WC predicts that KNaGa2O4 in #2 has a volume of 11 Å³ per atom. LCBOP (force field) predicts that cubic diamond (C) (-0.5% biaxial strain in the (001) plane) has a volume of 6 Å³ per atom. Experiment gives unstrained C (Fd-3m) a volume of 5.67 Å³/atom (283 K, diffraction). DFT-PBE gives HfTaFe4 in #186 (+0.75% biaxial strain in the (0001) plane) a volume of 14 Å³ per atom. DFT-PBEsol predicts that TaVWC2 in R3m has a volume of 11 Å³ per atom. SevenNet-l3i5 (machine-learned potential) predicts that TaNb5Mo6Al4 in #5 (-2.4% biaxial strain in the (001) plane) has a volume of 16 Å³ per atom. MACE-MPA-0 (machine-learned potential) gives Na2InCrO4 in #12 (-0.75% biaxial strain in the (001) plane) a volume of 12 Å³ per atom. rVV10 predicts that Ge4STeSe2 in #6 (-1% biaxial strain in the (001) plane) has a volume of 25 Å³ per atom. revPBE+D3(BJ) gives trigonal Te a volume of 31 Å³ per atom. Experimentally, it has a volume of 33.99 Å³/atom (diffraction). DFT-r2SCAN gives Cs2AuLuI6 in #123 a volume of 45 Å³ per atom. LAK predicts that TiTa2Co9 in P4/mmm has a volume of 12 Å³ per atom. DFT-PBE predicts that Mg2CdCo3O6 in P3m1 has a volume of 10 Å³ per atom. DFT-PBEsol gives FeTi2S2Se2 in C2/m (at 20 GPa) a volume of 14 Å³ per atom. MACE-MPA-0+D3(BJ) (machine-learned potential) predicts that BrF3 in #36 (-0.5% biaxial strain in the (001) plane) has a volume of 18 Å³ per atom. Experiment gives unstrained BrF3 (Cmc21) a volume of 16.07 Å³/atom (diffraction). DFT-PBEsol predicts that InGa2AlSb4 in #1 (P1 order with 67% unlike pairs) has a volume of 30 Å³ per atom. DFT-PBEsol gives WTi3Si2Ge2 in #25 a volume of 15 Å³ per atom. SevenNet-0 (machine-learned potential) gives CdZnSSe in P3m1 (-2.4% biaxial strain in the (0001) plane) a volume of 24 Å³ per atom.